First-principles data

A two-dimensional structure of TeO₃ in C2/m, No. 12 (thickness of 2 layers) was studied in GW (G₀W₀@PBEsol), where its computed VBM–CBM gap equals 5.6 eV. Measurements on bulk TeO3 (VF3-type rhombohedral (phase I, beta-TeO3), R-3c) find a band gap of 3.25 eV (powder).